Computed values

Ga4Al4Te3SeS4 (P3m1, trigonal), uniaxial [11-20] strain of -4.5%, laterally clamped by PBEsol0 => calculated band gap Eg 1.63 eV
InAlS2 (R-3m) by r2SCAN => calculated band gap Eg 0.00 eV
RhSnTe (P2_1/c, monoclinic), +1.5% isotropic strain within the (010) plane by HSE06 => calculated band gap Eg 0.59 eV
Ga3Al2P4Sb (Imm2, orthorhombic) by HSE06 => calculated band gap Eg 1.53 eV
In4N3P (Cm, monoclinic) by HSE06 => calculated band gap Eg 0.21 eV
CuHg2InSe4 (Cm) by vdW-DF3-opt2 => calculated band gap Eg 0.00 eV
P8S9 (R-3m) by HSE06+D3(BJ) => calculated band gap Eg 0.69 eV
Pb5STe4 (R-3m), +0.75% biaxial strain in the (11-20) plane by HSE06 => calculated band gap Eg 1.02 eV
Mg3Sc2Co2 (C2/m, monoclinic), -2.4% uniaxial strain parallel to [001] by vdW-DF => calculated band gap Eg 0.00 eV
CdZnTe2 (P-4m2, tetragonal), +2% uniaxial strain parallel to [110] by GLLB-SC => calculated band gap Eg 1.38 eV
Tl2AgSb (Amm2, orthorhombic), under 1 GPa by PBEsol => calculated band gap Eg 0.00 eV
ScCuGa2 (Cmcm, orthorhombic) by HSE12 => calculated band gap Eg 0.00 eV
A15 Zr3Au by HSE12s => calculated band gap Eg 0.00 eV [experiment: band gap 0 eV (a metal, no gap)]
C18H16N4O2 (P-1, triclinic) by rVV10 => calculated band gap Eg 1.45 eV
CsRb3Mg2Sn2 (Pm, monoclinic) by r2SCAN => calculated band gap Eg 0.45 eV
BaAlBO3F2 (P6_3/m, hexagonal), under 12 GPa by LMBJ => calculated band gap Eg 9.17 eV [experiment: BaAlBO3F2 (P-62c) at ambient pressure: optical gap 7.52 eV (UV absorption edge)]
CaIrIn (Pnma, orthorhombic) by r2SCAN => calculated band gap Eg 0.00 eV
Cd3ZnHg2O6 (C2/m, monoclinic), C2/m-type order, 33% pairs of dissimilar atoms by HSE06 => calculated band gap Eg 1.45 eV
TaCu2Al5 (I4/mmm, tetragonal) by r2SCAN => calculated band gap Eg 0.00 eV
K2LiCrH6 (P-3m1, trigonal) by PBEsol => calculated band gap Eg 2.21 eV
Ti4MoWSe2Te10 (Cm, monoclinic), uniaxial [010] strain of -3%, laterally clamped by HSE06 => calculated band gap Eg 0.00 eV
CaGe2Te3 (Immm) by r2SCAN => calculated band gap Eg 0.88 eV
NaAgCdSeS (P3m1) by M06 => calculated band gap Eg 1.53 eV
NiC2N2SeS (Cm, monoclinic), magnetic ordering: 120° spiral by HSE06 => calculated band gap Eg 2.81 eV